| formula | space group | system | lab value | functional | remark | result |
|---|---|---|---|---|---|---|
| MnFe3Co2 | Cmmm | (010) surface, 6.0 Å film | - | DFT-r2SCAN | doubtful | surface energy γ 2.71 J m⁻² |
| ordered Cd₀.₁₂₅Zn₀.₈₇₅O | No. 25 | - | - | CAM-B3LYP | - | computed largest eigenvalue gap in the neighborhood of the Fermi level 5.204 eV; computed energy separation between the highest filled and lowest empty states 5.204 eV |
| Po | Pm-3m | - | a = 3.34 Å (simple cubic, 298 K), density 9.24 g/cm³ (293 K) | DFT-r2SCAN | - | a-axis length 3.336 Å; volumetric mass density 9.347 g/cm^3; mean NN distance 3.336 Å; min. internuclear distance 3.336 Å |
| PdCoGe | No. 189 | neutral V_Ge defect (next to 3 Co, 2 Ge and 6 Pd), 27-atom cell | - | r²SCAN+rVV10 | not the ground state; doubtful | total spin magnetic moment of the cell 15.31 Bohr magnetons |
| GeI₂ | No. 166 | 2D sheet, 3 layers | bulk GeI2 (P-3m1): band gap 2.59 eV (optical measurement) | DFT-HSE06 | - | computed bandgap 2.66 eV |
| Hf₅Te₄Se₄ | No. 12 | - | - | MACE-MPA-0 (machine-learned potential) | - | E_form -1.04 eV per atom |
| Pd₅Ni₄ | No. 71 | - | - | DFT-PBEsol | - | average volume per atom 12.9 A^3/atom |
| ordered Mg₀.₅Cd₀.₅Te | No. 31 | (110) facet, 11.9 Å film | - | MS2 | - | CBM depth below vacuum 3.57 eV |
| Pd₇ZnSb₂As₂ | No. 139 | (100) facet, 8.0 Å film | - | DFT-PBEsol | - | work function Φ 4.60 eV |
| TiIn2 | Cmmm | - | - | DFT-r2SCAN | - | a-axis length 4.261 Å; unit cell dimension b 13.12 Å; unit-cell edge length c 4.342 Å; volumetric mass density 7.592 g/cm^3; mean NN distance 2.945 Å; min. internuclear distance 2.881 Å |
| ordered Hf₀.₇₅Ti₀.₂₅SSe | No. 164 | neutral V_Se defect (next to 3 Hf), 36-atom cell | - | rVV10 | - | mean density of states in a window of roughly ±0.4 eV centred on EF 0.389 states/eV per atom |
| CdMn₂Br₆ | No. 162 | 2D sheet, 1 layer | - | rVV10 | - | CBM depth below vacuum 4.54 eV |
| PbCd₂Se₃ | No. 15 | (010) facet, 6.2 Å film | - | DFT (LDA) | doubtful: it includes the strain energy of another functional's geometry | surface energy γ 0.74 J m⁻² |
| Hf₂AlN | No. 166 | neutral Alᵢ defect, 28-atom cell | - | optB88-vdW | - | mean density of states in a window of roughly ±0.4 eV centred on EF 0.423 states/eV per atom |
| Sc₂AlN₃ | No. 139 | - | - | DFT-PBEsol | - | average volume per atom 10.3 A^3/atom |
| Na₃TeH | No. 194 | - | - | DFT-r2SCAN | - | a-axis length 6.659 Å; unit-cell edge length c 5.491 Å |